1. tetragonal zinc tin phosphide (ZnSnP₂) in I-42d, no. 122, constrained to the ZnSnAs₂ lattice: DFT-PBE C44 39.95 GPa, isotropic Poisson ratio (VRH) 0.141, longitudinal sound speed in the polycrystalline material 4.510 km/s, aggregate shear-wave velocity V_S 2.915 km/s, θ_D^el 320.5 K [lab value: unstrained ZnSnP2 (chalcopyrite, I-42d): Debye temperature 352 K]
2. cubic ZrNi₂Ga in Fm-3m, no. 225, constrained to the TiNi₂Ga lattice: DFT-PBEsol C44 43.63 GPa, largest on-site spin moment 0.000 μB, isotropic Poisson ratio (VRH) 0.424, longitudinal sound speed in the polycrystalline material 5.958 km/s, aggregate shear-wave velocity V_S 2.168 km/s, θ_D^el 317.9 K [lab value: unstrained ZrNi2Ga (cubic L2_1 Heusler, Fm-3m): Debye temperature 300 K (calorimetric, low-temperature specific heat in field above Hc2)]
3. Al in Fm-3m: DFT-PBEsol C44 38.77 GPa, isotropic Poisson ratio (VRH) 0.317, longitudinal sound speed in the polycrystalline material 6.830 km/s, aggregate shear-wave velocity V_S 3.537 km/s, θ_D^el 466.0 K [lab value: C44 28 GPa (fcc), Poisson's ratio 0.34, longitudinal speed of sound 6300 m/s (293 K), transverse speed of sound 3040 m/s (298 K, rolled), Debye temperature 398 K (fcc)]
4. tetragonal NbRuPtIr in P4mm, no. 99: PET-MAD-S 1.6 (machine-learned potential) C44 66.69 GPa, isotropic Poisson ratio (VRH) 0.339, longitudinal sound speed in the polycrystalline material 4.725 km/s, aggregate shear-wave velocity V_S 2.331 km/s, θ_D^el 314.3 K
5. trigonal Pb₂CdSTe₂ in P-3m1, no. 164: DFT (LDA) C44 29.12 GPa, isotropic Poisson ratio (VRH) 0.314, longitudinal sound speed in the polycrystalline material 3.325 km/s, aggregate shear-wave velocity V_S 1.731 km/s, θ_D^el 190.8 K
6. hexagonal AlCu in P6₃/mmc, no. 194: EAM (force field) (remark: doubtful: it relaxed to a cell whose proportions differ from the given one's by over 8%) C44 29.79 GPa, isotropic Poisson ratio (VRH) 0.355, longitudinal sound speed in the polycrystalline material 5.181 km/s, aggregate shear-wave velocity V_S 2.456 km/s, θ_D^el 338.1 K
7. purple plague (AuAl2) in Fm-3m: DFT-PBEsol C44 52.68 GPa, isotropic Poisson ratio (VRH) 0.339, longitudinal sound speed in the polycrystalline material 4.697 km/s, aggregate shear-wave velocity V_S 2.317 km/s, θ_D^el 295.4 K [lab value: Debye temperature 192 K (from 197Au recoil-free fraction, Mössbauer recoil-free fraction)]
8. trigonal TiNb₂ in P-3m1, no. 164, constrained to the TiW₂ lattice: MACE-MPA-0 (machine-learned potential) C44 40.70 GPa, isotropic Poisson ratio (VRH) 0.437, longitudinal sound speed in the polycrystalline material 6.028 km/s, aggregate shear-wave velocity V_S 2.012 km/s, θ_D^el 269.9 K
9. ScInGaN3 in P3m1: PET-OMat-S+D3(BJ) (machine-learned potential) C44 89.96 GPa, isotropic Poisson ratio (VRH) 0.287, longitudinal sound speed in the polycrystalline material 6.907 km/s, aggregate shear-wave velocity V_S 3.772 km/s, θ_D^el 560.4 K
10. tetragonal BaIr₂P₂ in I4/mmm, no. 139: PET-OMAD-S (machine-learned potential) C44 39.32 GPa, isotropic Poisson ratio (VRH) 0.260, longitudinal sound speed in the polycrystalline material 4.155 km/s, aggregate shear-wave velocity V_S 2.366 km/s, θ_D^el 291.1 K [lab value: Debye temperature 292 K (ThCr2Si2-type tetragonal, ceramic, calorimetric, low-temperature specific heat)]
11. cubic Li₂AgGe in F-43m, no. 216: DFT-PBEsol C44 61.03 GPa, isotropic Poisson ratio (VRH) 0.269
12. trigonal Al₄As₃Sb in P3m1, no. 156: PET-OMAD-S (machine-learned potential) C44 27.55 GPa, isotropic Poisson ratio (VRH) 0.283, hardness (Vickers, empirical estimate) 4.731 GPa, longitudinal sound speed in the polycrystalline material 5.170 km/s, aggregate shear-wave velocity V_S 2.844 km/s, θ_D^el 325.6 K
13. trigonal TaHfC₂ in P-3m1, no. 164: PET-OMAD-S (machine-learned potential) C44 117.2 GPa, isotropic Poisson ratio (VRH) 0.254, longitudinal sound speed in the polycrystalline material 5.865 km/s, aggregate shear-wave velocity V_S 3.368 km/s, θ_D^el 484.6 K
14. In3GaAs4 in P-4m2: DFT-PBEsol C44 37.67 GPa, isotropic Poisson ratio (VRH) 0.289, hardness (Vickers, empirical estimate) 4.314 GPa, longitudinal sound speed in the polycrystalline material 4.179 km/s, aggregate shear-wave velocity V_S 2.274 km/s, θ_D^el 252.3 K
15. chalcopyrite-ordered GaInAs₂: SevenNet-0 (machine-learned potential) C44 24.87 GPa, isotropic Poisson ratio (VRH) 0.311, hardness (Vickers, empirical estimate) 3.134 GPa, longitudinal sound speed in the polycrystalline material 3.805 km/s, aggregate shear-wave velocity V_S 1.994 km/s, θ_D^el 222.5 K
16. rhombohedral Li₃In₂ in R-3m, no. 166: PET-OMAD-S (machine-learned potential) C44 19.59 GPa, isotropic Poisson ratio (VRH) 0.232, longitudinal sound speed in the polycrystalline material 3.686 km/s, aggregate shear-wave velocity V_S 2.178 km/s, θ_D^el 272.0 K